DFT results

r2SCAN meta-GGA run on L10 IrMn (space group P4/mmm) finished: max. atomic moment = 3.42 μ_B, J_s = 0.00 T, abs((N_↑ − N_↓)/(N_↑ + N_↓)) at E_F = 0.00 %, energy change from FM to the most stable non-FM ordering = -185 meV per magnetic atom
r²SCAN+rVV10 run on L21 GeRu2Ti finished: atomic volume = 13.7 Å^3/atom
r²SCAN+rVV10 run on AuGe4P3 (space group P-43m) finished: crystal density = 5.42 g/cm3, energy above the lowest-energy combination of other phases = 215 meV per atom, cohesive energy of the solid = 3.69 eV atom⁻¹, electronic density of states at the Fermi level N(E_F) = 0.21 per eV per atom
r2SCAN meta-GGA run on ordered PtHg0.5Cd0.5 (space group I4/mmm) finished: phonon-limited resistivity at 300 K along the most conductive direction (r2SCAN) = 3.18 micro-ohm cm, ρ_max/ρ_min over crystal directions in r2SCAN = 1.97, Ziman resistivity ρ_e-ph at T = 77 K = 1.03 micro-ohm cm, phonon-limited temperature coefficient of resistivity α (r2SCAN, 300 K) = 0.342 % per K, r2SCAN Drude scattering time τ at 300 K = 21.7 fs, Drude plasma frequency calculated with r2SCAN = 6.90 eV
HSE06 hybrid DFT run on AlSb3 (space group P3m1) finished: calculated E_gap = 0.30 eV
r2SCAN meta-GGA run on Ca2Sc4O7 (space group P-1) finished: modulus of rigidity = 91 GPa, elastic modulus = 225 GPa
r2SCAN meta-GGA run on Ba2LiNO4U (space group Cmme) finished: net spin moment = 0.00 μ_B/atom
r2SCAN meta-GGA run on ordered Ta0.25Nb0.75C (space group Cmmm) finished: atomic volume = 11.2 Å^3/atom
r²SCAN+rVV10 run on Bi5Nd3Sc (space group P6_3/mcm) finished: atomic volume = 29.2 Å^3/atom
r2SCAN meta-GGA run on Ga4Si (space group I4/m) finished: calculated E_gap = 0.00 eV
r2SCAN meta-GGA run on SrB2O4 (space group Pbca) finished: atomic volume = 12.3 Å^3/atom [expt.: SrB2O4 (Pbcn): volume = 12.26 Å³/atom (293 K, diffraction)]
HSE06 hybrid DFT run on Cu2Se3Ti (space group Pmmn) finished: calculated E_gap = 1.57 eV
HSE06 hybrid DFT run on O5Si2Tl2 (space group Fm-3) finished: calculated lowest direct bandgap = 3.91 eV, calculated fundamental gap including spin–orbit effects = 3.82 eV
strained cells' levels (r²SCAN, without spin-orbit coupling) run on HgMg2Sb4Zn (space group Pc), temperature: 600, bands: hse06, carriers: electrons, doping: 19 finished: electron deformation potential = 1.0 eV
r2SCAN meta-GGA run on Cu3GeO4 (space group C2/m) finished: modulus of rigidity = 49 GPa, elastic modulus = 131 GPa
r²SCAN+U run on Sm2Gd2Cu2TiO10 (space group P21/c) (remark: 4f moments left out) finished: net spin moment = 0.00 μ_B/atom